Formula & Space group & System & Functional & Remark & Result & lab value \\
\hline
Cd$_{2}$V$_{2}$O$_{7}$ (cadmium pyrovanadate) & Fd$\bar{3}$m & - & r²SCAN+rVV10 & - & volume 11.0 Å3/atom & Cd2V2O7 (P-1): volume 12.79 Å³/atom (296 K, diffraction) \\
YbRhGe & Pnma & - & r2SCAN & - & net magnetization 0.00 μB/atom & - \\
MoS$_{2}$ with 10^20.67 niobium dopant atoms per cubic centimetre, synthesized at 1100 °C with the anion share set to 0.95 & - & - & VASP (PBEsol with hybrid band edges) & - & log₁₀ of the hole density in cm⁻³ 20.67; supersaturation expressed as a chemical potential difference 0.108 eV & - \\
RhPdSi2 & P21/m & - & r2SCAN & - & ρ$_{calc}$ 7.72 g/cm^3; energy relative to the most stable decomposition products 8 meV/atom; cohesive energy (E$_{coh}$) 5.42 eV per atom; DOS(E$_{F}$) 0.21 per eV per atom & - \\
face-centered cubic uranium metal & - & nonmagnetic calculation & PBE & - & ρ$_{calc}$ 18.22 g/cm^3; cohesive energy (E$_{coh}$) 5.88 eV per atom; DOS(E$_{F}$) 5.099 per eV per atom & U (A20, Cmcm): density 19.1 g/cm³; U (Cmcm): cohesive energy 5.405 eV per atom (0 K) \\
Li3LaI6 & C2/m & - & r²SCAN+rVV10 & - & theoretical band gap 3.45 eV & - \\
SiO$_{2}$ molecular sieve with the ATO structure at 4 bar and 355 K & - & - & PBE-D3(BJ) & - & E − E$_{quartz}$ 8.5 kJ/mol per T & - \\
Tl-1201 (TlSr2CuO5) & P4/mmm & - & r2SCAN & - & net magnetization 0.01 μB/atom & - \\
10 µm of hexagonal (2H) carbon with a dopant density of 2×10¹⁵ cm⁻³ & - & - & VASP (PBE) & an upper limit & log10(J$_{tunnel}$) at V$_{BR}$ -20 A/cm² & - \\
Li3Bi & Fm-3m & - & HSE06+D3 & - & theoretical minimum direct band gap 2.35 eV; ρ$_{calc}$ 5.77 g/cm^3; energy relative to the most stable decomposition products -95 meV/atom & density 5.03 g/cm³ (cubic, X-ray) \\
B$_{2}$C$_{2}$Ce & P4/mbm & (001) surface & r²SCAN+rVV10 & - & surface formation energy 1.99 J/m^2 & - \\
YOI (yttrium oxyiodide) & P4/nmm & - & DD-r²SCANH with spin-orbit coupling & - & theoretical band gap 5.06 eV & - \\
LuPd$_{2}$Y & Fm$\bar{3}$m & (110) surface & r2SCAN & - & surface formation energy 1.14 J/m^2 & - \\
NaTaO$_{3}$ (sodium tantalate) & R3c & - & HSE06 & - & theoretical band gap 4.36 eV & NaTaO3 (orthorhombic, Pnma): band gap 4.1 eV (direct) \\
F$_{5}$OTaTl$_{2}$ & Cm & - & r²SCAN+rVV10 & - & ρ$_{calc}$ 7.91 g/cm^3; cohesive energy (E$_{coh}$) 5.07 eV per atom & - \\
NiO on Pd(100) with an interlayer of MgO & - & - & VASP (PBE+U) & - & Φ 4.12 eV; E$_{ordering}$ 63.2 meV; film force per unit width -10.1 N/m; work of separation -0.567 J/m^2 & - \\